DFT results

crystal, space group, system, method, remark, result, expt.
CuNa2As, "Cmcm, No. 63", -, ensemble Monte Carlo (on r2SCAN's valleys corrected by HSE06), with imaginary phonons left out, electron velocity roll-off from the peak field Ep to 2E_p 27 %; maximum electron drift velocity 1.15 10⁷ cm/s; electric field to reach 90% of the maximum electron drift velocity 37 kV/cm; μe along the field (Monte Carlo) 310 cm²/(V s); electric field at peak electron drift velocity 52 kV/cm; electron ⟨E⟩ at 100 kV/cm 0.656 eV, -
TaSBr, F-43m, -, r²SCAN, -, formation energy per atom -1.13 eV atom⁻¹, -
Ga2SbSe4, P4/nnc, -, HSE06+D3, -, mean atomic volume 24.7 Å³ per atom, -
cesium tungstate, "Pnma, No. 62", -, r2SCAN+rVV10, -, modulus of rigidity (G) 10 GPa; elastic modulus (E) 27 GPa, -
Al5RuMn4, "Pmmm, No. 47", -, r²SCAN, -, formation energy per atom -0.39 eV atom⁻¹, -
PtSnTe, P213, -, r²SCAN, -, density 10.46 g/cm³; formation energy with respect to competing phases 14 meV per atom; cohesive energy of the solid 4.29 eV atom⁻¹, -
Sn2Pb2Nd5, "Cmce, No. 64", -, "Meep, on r2SCAN", -, photomask dense-line image contrast 92.5 %, -
Al4Ti3Zr, "P4/mmm, No. 123", -, "r2SCAN, from the Fermi surface", -, average unscreened plasma frequency 4.00 eV, -
pseudowollastonite-type barium germanate, -, -, r²SCAN, -, modulus of rigidity (G) 30 GPa; elastic modulus (E) 78 GPa, -
Ta4FeGa, P4/mcc, -, r²SCAN, -, ratio of the two largest principal plasma energies (smaller/larger) 0.88; solar absorptance of a flat surface 43 %; daylight transmittance at a film thickness of 10 nm 17.5 %; LSPR quality factor −ε′/ε″ (λ = 555 nm) 0.00; reflectance at 555 nm 55 %; reflectance difference between polarizations at 555 nm 0 points, -
zinc-blende gallium phosphide, "F-43m, No. 216", -, DD-r2SCANH with spin-orbit coupling, -, theoretical electronic band gap 2.33 eV, band gap 2.25 eV (p-type)
(110) Co3Fe2Si surface, "Cmmm, No. 65", -, r²SCAN, -, work function 4.66 eV, -
calcium iodide, "P-3m1, No. 164", -, rev-vdW-DF2, -, formation energy per atom -1.67 eV atom⁻¹, formation enthalpy -535.9 kJ/mol (298 K)
cubic PbTiO3, Pm-3m, -, r2SCAN+rVV10, -, mean atomic volume 12.1 Å³ per atom, "PbTiO3 (P4mm): volume 12.67 Å³/atom (158 K, diffraction)"
rock-salt titanium carbide, "Fm-3m, No. 225", -, G₀W₀@HSE06 with spin-orbit coupling, -, energy margin of the class assignment at the G0W0 level 0.06 eV, -
Fe3MnNb2, "P63/mmc, No. 194", -, r²SCAN, -, density 8.22 g/cm³; formation energy with respect to competing phases 36 meV per atom; cohesive energy of the solid 5.05 eV atom⁻¹; D(EF) 0.76 per eV per atom, -
RaSi2O5, C2/c, -, "r2SCAN, without spin-orbit coupling, over all directions", -, effective mass of electrons 0.44 m0, -
In5SnSb3Te, P1, -, r²SCAN, -, density 5.50 g/cm³; formation energy with respect to competing phases 5 meV per atom; cohesive energy of the solid 2.75 eV atom⁻¹, -
Pd2Mo3N, "P4132, No. 213", -, r²SCAN, -, bulk modulus 287 GPa, "bulk modulus 333 GPa (cubic, 300 K, high-pressure powder XRD in diamond-anvil cell)"
(130) HoRbBr4 surface, "C2/c, No. 15", -, r2SCAN+rVV10, perhaps lowered by a distortion, surface formation energy 0.13 J/m², -
BiCuP2Te6, R-3, -, r2SCAN+rVV10, -, mean atomic volume 30.7 Å³ per atom, -
TlRhHo4, "F-43m, No. 216", -, r²SCAN, 4f moments left out, magnetization M 0.00 μ_B/atom, -
Sr3P2O2S6, "P-3, No. 147", -, "r2SCAN, without spin-orbit coupling, over all directions", -, effective mass of electrons 1.69 m0, -
wurtzite cadmium oxide, -, -, r²SCAN, -, "r2SCAN-BTE phonon thermal conductivity at 300 K, maximised over all directions 17.42 W/mK", -
Al2Zn3SeS5, "P1, No. 1", -, HSE06, -, theoretical electronic band gap 3.60 eV, -
Re2La3O10, "C2/m, No. 12", -, r²SCAN, -, mean atomic volume 13.3 Å³ per atom, volume 13.31 Å³/atom (diffraction)
In3CuSe5, "C2221, No. 20", -, HSE06, -, theoretical electronic band gap 0.84 eV, "In3CuSe5 (phase not stated): band gap 1.21 eV (ordered vacancy compound, depends on preparation)"
molybdenum(III) oxide, "R-3c, No. 167", temperature: 300, HSE06, -, "fractional four-phonon scattering rate Γ4/Γ_tot of heat-carrying phonons at 300 K from the HSE06 Boltzmann transport equation (BTE) 0.8 %; phonon mean-free-path at a normalised accumulated thermal conductivity of 0.5 at 300 K (Peierls–Boltzmann equation, HSE06) 87.6 nm", -
AgK2Sb, "Cmcm, No. 63", -, r2SCAN's bands fitted to HSE06's (with spin-orbit coupling), -, input bandgap (HSE06+SOC) 1.67 eV, -
BaCdF4, Cmc21, -, G₀W₀@r2SCAN, -, onset of fast impact ionization (II) by conduction electrons in one-shot GW 14.25 eV; theoretical G0W0 quasiparticle gap used in the ionisation rate calculation 7.62 eV; one-shot GW lifetime of electrons 15 eV above the bottom of the conduction band 6.39 fs, -
Ru3Mo, "P-6m2, No. 187", -, r²SCAN, -, lowest principal value of ρe-ph at 300 K from r2SCAN with any correction for spin-orbit interaction 16.07 μΩ·cm, -
(111) Ag3Pt surface, "Pm-3m, No. 221", -, r²SCAN, -, work function 4.68 eV, -